Computed values

PbHfO3 in R3m, constrained to the PbTiO3 lattice by PBE => mean distance to the closest neighbouring atom 2.081 Å, avg. NN distance at the Hf site (3 neighbors) 1.975 Å
WS2 in P2_1/c, uniaxial strain ∥ [001]: -3% by PET-OMAD-S (machine-learned potential) => volume per atom 16.3 Å³ per atom; vs observed: unstrained WS2 (R3m): volume = 17.74 Å³/atom (diffraction)
NbRu2IrO8 in Imm2, at p = 2.5 GPa by optB88-vdW => density of states N(E) averaged over approximately EF ± 0.4 eV 0.475 states/eV per atom
gamma-Ni, ferromagnetic (111) sheets with alternating magnetization by PW91 (remark: doubtful: it includes the strain energy of another functional's geometry) => total energy relative to the FM-initialised calculation 54.64 meV per Ni atom
Co3NiSi4 in R3, at p = 8 GPa by SevenNet-l3i5 (machine-learned potential) => volume per atom 10.6 Å³ per atom
Ti2GeO in Cmmm by PBEsol => mass per unit volume 5.450 g/cm^3, mean distance to the closest neighbouring atom 2.152 Å, unit-cell edge length a 5.458 Å, b 7.313 Å, cell parameter along the c axis 2.814 Å, avg. NN distance at the Ge site (8 neighbors) 2.718 Å
CdZnSn2O6 in R3, +1% equibiaxial strain in (0001), other strain components zero by PBEsol => average in-plane normal stress (+ tensile, − compressive) 3.975 GPa
BiRuO3 in R3c by PET-OMat-S (machine-learned potential) => modulus of rigidity (Hill average) 54.15 GPa, E_VRH 144.4 GPa, C11 267.5 GPa, C12 173.1 GPa, C13 103.0 GPa, C33 138.2 GPa
InGaNAs in P3m1 by PBEsol => total DOS at the Fermi energy 0.342 states/eV per atom, average electron speed at the Fermi level 4.482 10⁵ m/s
Ta2WCN2 in Pm, uniaxial strain ∥ [001]: +2.4% by PET-OMat-S (machine-learned potential) => volume per atom 11.6 Å³ per atom
InAuSb2 in P3m1 by SevenNet-l3i5 (machine-learned potential) (remark: doubtful: it relaxed to a cell whose proportions differ from the given one's by over 8%) => C11 48.13 GPa, C12 40.54 GPa, C13 35.80 GPa, C33 59.92 GPa, C44 -3.37 GPa
GaAl3As4 in Pm, shear strain of +2.25% between the [001] and [100] directions by HSE06@PBE => theoretical electronic band gap 1.72 eV; vs observed: unstrained Ga0.25Al0.75As (alloy, F-43m): band gap = 2.0 eV (300 K, indirect, Schottky barrier photoresponse)
In8P5As3 in Pm by PBE+D3(BJ) => formation enthalpy -0.18 eV atom⁻¹
CsY2CAs in P4mm, +0.5% isotropic strain within the (001) plane by PBE => relative change in the (001) interplanar spacing -0.302 %
InGa2Al2Sb5 in Imm2 by PBE+D3(BJ) => volume per atom 30.4 Å³ per atom
W3Mo4 in R3m by PET-OMAD-S (machine-learned potential) => formation enthalpy 0.00 eV atom⁻¹